Simulation summary

compound; space group; functional; result; experimental value
tin(II) selenide; P63/mmc, no. 194; DFT (LDA); volume 25.7 Å3/atom; SnSe (Fm-3m): volume = 27.27 Å³/atom (diffraction)
ordered LiTa0.5Nb0.5O3; R-3, no. 148; DFT (PBEsol); computed energy gap 2.83 eV; -